First-principles data

r2SCAN+D3(BJ) run on orthorhombic SiH3I (Pmn21) finished: volume = 19.8 Å³ per atom; vs measured: SiH3I (P21/c): volume 19.59 Å³/atom (diffraction)